Calculated properties

IrNiGe2 [Pmn21], (100) surface, 3.6 Å film by DFT (PBE) => work function φ 4.65 eV
WMoAl10 [#149], Cd on the Al site (CdAl) (site 2 of 5), 1 in 30 by DFT (PBE) => near-Fermi-level density of states (DOS, window half-width ≈ 0.4 eV) 0.229 states/eV per atom
LiCu [P4/mmm] by WC => near-Fermi-level density of states (DOS, window half-width ≈ 0.4 eV) 0.322 states/eV per atom, unscreened plasma energy averaged over polarisation directions 7.740 eV, ωp (basal plane) 8.033 eV, ωp ∥ c 7.117 eV, orientation-averaged ρλ product 8.182 10⁻¹⁶ Ω m², ρλ figure of merit for basal-plane transport 7.897 10⁻¹⁶ Ω m²
Mo4S3Se5 [#156], vanadium on the Mo site (site 2 of 4), 1 in 12 by r2SCAN+D3(BJ) => substitution energy E_sub 0.00 eV
zincblende InBi by optB88-vdW (remark: doubtful) => near-Fermi-level density of states (DOS, window half-width ≈ 0.2 eV) 0.086 states/eV per atom
Ge3Si3N8 [Pm], neutral Si vacancy (site 2 of 3), 28-atom cell by DFT (r2SCAN) => total magnetization of the cell 4 μ_B, maximum atom-resolved spin moment 0.689 μ_B
Cd3ZnTe4 [#215] by PBEsol+D3(BJ) => computed widest band gap in the vicinity of the Fermi level 0.661 eV, computed E_gap (HOMO-LUMO) 0.661 eV
KGdOSe [#160], (11-20)-oriented surface, 3.8 Å film by DFT (PBE) => E_surf 0.26 J m⁻²
HgZnSeTe [R3m], (11-20) surface, 6.5 Å film by rSCAN => E_vac − E_CBM 4.27 eV
Fe [#225], (0 0 1)-oriented surface, 3.4 Å film by DFT (r2SCAN) (remark: doubtful) => work function φ 4.90 eV [lab value: Fe (Im-3m): work function 4.4 eV ((001) face, approximate value)]
TiCoSi [#62], (0 0 1)-oriented surface, 13.8 Å film by DFT (PBE) => work function φ 3.74 eV
LaAuAl3 [I4mm], (100) surface, 4.4 Å film by DFT (PBEsol) => average nearest-neighbour interatomic distance 2.702 Å, film thickness (nucleus to nucleus) 2.356 Å, smallest interatomic separation 2.566 Å
MnP-type PdGe [#62] by DFT (PBE) => volume 16.5 A^3/atom [lab value: volume 15.75 Å³/atom (diffraction)]
MgZn4S5 [I-4], (100) surface, 4.3 Å film by r2SCAN+rVV10 => E_vac − E_CBM 4.11 eV
Ga5PAs4 [#160], (11-20)-oriented surface, 7.9 Å film by DFT (PBEsol) => average nearest-neighbour interatomic distance 2.405 Å, film thickness (nucleus to nucleus) 6.575 Å, smallest interatomic separation 2.323 Å
TiP-type HfP [#194], (11-20)-oriented surface, 9.1 Å film by DFT (PBEsol) => near-Fermi-level density of states (DOS, window half-width ≈ 0.2 eV) 0.496 states/eV per atom
TaNb2N3 [#38], W on the Ta site (WTa), 20% W by DFT (r2SCAN) => near-Fermi-level density of states (DOS, window half-width ≈ 0.4 eV) 0.078 states/eV per atom
HfNbTi2O8 [#89] by rev-vdW-DF2 (remark: doubtful: a missing or small moment may come from starting with too little spin, or none) => near-Fermi-level density of states (DOS, window half-width ≈ 0.4 eV) 0.376 states/eV per atom, spin polarization P close to the Fermi level 26.06 %, maximum atom-resolved spin moment 0.176 μ_B
rock-salt LaSb [Fm-3m], (001) surface, 19.6 Å film by rev-vdW-DF2 => work function φ 4.05 eV
6R-TaS2 [R3m], P substituting for S (site 4 of 4), 1 in 16 by DFT (r2SCAN) (remark: doubtful: it includes the strain energy of another functional's geometry) => substitution energy E_sub 2.00 eV
HfZrTaSe6 [#149], free-standing 2D crystal, 2 layers by rev-vdW-DF2 => near-Fermi-level density of states (DOS, window half-width ≈ 0.2 eV) 0.382 states/eV per atom
HfZrCN [#160], (11-20)-oriented surface, 9.7 Å film by SevenNet-0 (machine-learned potential) => E_surf 2.53 J m⁻²
GaAl2As3 [#71] by DFT (PBEsol) => bulk modulus 87 GPa
PbC2O4 [#2], free-standing 2D crystal, 2 layers by DFT (LDA) => E_vac − E_CBM 3.33 eV